Calculated properties

Calculations on Li2FeCl4 [Imma] with r2SCAN+U shifted to the HSE06 gap yield a static refractive index n(0) of 1.75, an optical permittivity ε_opt of 3.06, a real part of the complex refractive index at 589 nm of 1.78, an optical birefringence (λ → ∞) of 0.031, a Δn(589 nm) of 0.035 and a constringence of 39.
Calculations on Ag1 Ca2 O6 W1 [P1] with r2SCAN shifted to the HSE06 gap yield a static refractive index n(0) of 2.42, an optical permittivity ε_opt of 5.84, a real part of the complex refractive index at 589 nm of 1.99, an optical birefringence (λ → ∞) of 0.454, a Δn(589 nm) of 1.009 and a direct absorption onset at α = 1 μm⁻¹ of 1.91 eV.
With r2SCAN+rVV10 shifted to the HSE06 gap, we obtain for Ag2 Te4 Th1 Tl2 [C2/m] a static refractive index n(0) of 3.21, an optical permittivity ε_opt of 10.3, a real part of the complex refractive index at 589 nm of 4.01, an optical birefringence (λ → ∞) of 0.078, a Δn(589 nm) of 0.104 and a direct absorption onset at α = 1 μm⁻¹ of 1.77 eV.
With r2SCAN+rVV10 shifted to the HSE06 gap, we obtain for In1 S1 Sb1 [C2/m] a static refractive index n(0) of 2.95, an optical permittivity ε_opt of 8.68, a real part of the complex refractive index at 589 nm of 3.55, an optical birefringence (λ → ∞) of 0.289, a Δn(589 nm) of 0.671 and a direct absorption onset at α = 1 μm⁻¹ of 1.94 eV.
Calculations on Y2SiO5 [Pnma] with r2SCAN shifted to the HSE06 gap yield a static refractive index n(0) of 1.83, an optical permittivity ε_opt of 3.34, a real part of the complex refractive index at 589 nm of 1.85, an optical birefringence (λ → ∞) of 0.011, a Δn(589 nm) of 0.010 and a constringence of 58. In the lab, Y2SiO5 (C2/c) shows a refractive index of 1.8 (at 420 nm, at emission peak wavelength) and an electronic permittivity of 3.12 (middle principal value, infrared generalized ellipsometry).
Calculations on Cl4 O2 Rb2 U1 [C2/m] with r2SCAN shifted to the HSE06 gap + SOC yield a static refractive index n(0) of 1.72, an optical permittivity ε_opt of 2.95, a real part of the complex refractive index at 589 nm of 1.75, an optical birefringence (λ → ∞) of 0.029, a Δn(589 nm) of 0.047 and a constringence of 32.
Calculations on As2 Ca1 Mg1 Sn1 [Cmc21] with r2SCAN+rVV10 shifted to the HSE06 gap yield a static refractive index n(0) of 3.27, an optical permittivity ε_opt of 10.7, a real part of the complex refractive index at 589 nm of 4.01, an optical birefringence (λ → ∞) of 0.086, a Δn(589 nm) of 0.319 and a direct absorption onset at α = 1 μm⁻¹ of 1.44 eV.
Calculations on Br1 F4 Fr1 [Immm] with r2SCAN shifted to the HSE06 gap yield a static refractive index n(0) of 1.66, an optical permittivity ε_opt of 2.76, a real part of the complex refractive index at 589 nm of 1.69, an optical birefringence (λ → ∞) of 0.305, a Δn(589 nm) of 0.330 and a constringence of 38.
Calculations on Cs1 O4 Pb2 [R3m] with r2SCAN shifted to the HSE06 gap yield a static refractive index n(0) of 2.04, an optical permittivity ε_opt of 4.17, a real part of the complex refractive index at 589 nm of 2.16, an optical birefringence (λ → ∞) of 0.033, a Δn(589 nm) of 0.017 and a constringence of 9.4.
With r2SCAN shifted to the HSE06 gap, we obtain for F6 Fr2 Na1 Yb1 [Fm-3m] a static refractive index n(0) of 1.46, an optical permittivity ε_opt of 2.12, a real part of the complex refractive index at 589 nm of 1.46, a constringence of 150, a direct absorption onset at α = 1 μm⁻¹ of 8.55 eV and a computed absorption onset energy minus bandgap of 1.96 eV.
With r2SCAN shifted to the HSE06 gap, we obtain for Ir1 Li8 O6 [R-3] a static refractive index n(0) of 2.07, an optical permittivity ε_opt of 4.27, a real part of the complex refractive index at 589 nm of 1.82, an optical birefringence (λ → ∞) of 0.198, a Δn(589 nm) of 0.784 and a direct absorption onset at α = 1 μm⁻¹ of 1.62 eV.
With r2SCAN shifted to the HSE06 gap, we obtain for BaMgF4 (barium magnesium fluoride) [Cmc21] a static refractive index n(0) of 1.48, an optical permittivity ε_opt of 2.19, a real part of the complex refractive index at 589 nm of 1.49, an optical birefringence (λ → ∞) of 0.016, a Δn(589 nm) of 0.016 and a constringence of 100. As measured, it has a refractive index of 1.4508 (single crystal, at 532 nm, least principal value, 298 K).
With r2SCAN+rVV10 shifted to the HSE06 gap, we obtain for C11H16Cl2N2OPd [C2] a static refractive index n(0) of 1.74, an optical permittivity ε_opt of 3.02, a real part of the complex refractive index at 589 nm of 1.77, an optical birefringence (λ → ∞) of 0.185, a Δn(589 nm) of 0.206 and a constringence of 31.
Calculations on As1 Te1 [C2] with r2SCAN+rVV10 shifted to the HSE06 gap yield a static refractive index n(0) of 3.70, an optical permittivity ε_opt of 13.7, a real part of the complex refractive index at 589 nm of 4.80, an optical birefringence (λ → ∞) of 1.386, a Δn(589 nm) of 2.585 and a direct absorption onset at α = 1 μm⁻¹ of 1.42 eV.
With r2SCAN shifted to the HSE06 gap, we obtain for Cr1 La3 S6 [Pnnm] a static refractive index n(0) of 2.76, an optical permittivity ε_opt of 7.62, a real part of the complex refractive index at 589 nm of 3.13, an optical birefringence (λ → ∞) of 0.071, a Δn(589 nm) of 0.226 and a direct absorption onset at α = 1 μm⁻¹ of 1.80 eV.
Calculations on Ca5 N5 Nb1 [Cm] with r2SCAN shifted to the HSE06 gap yield a static refractive index n(0) of 2.40, an optical permittivity ε_opt of 5.75, a real part of the complex refractive index at 589 nm of 2.68, an optical birefringence (λ → ∞) of 0.133, a Δn(589 nm) of 0.526 and a direct absorption onset at α = 1 μm⁻¹ of 1.71 eV.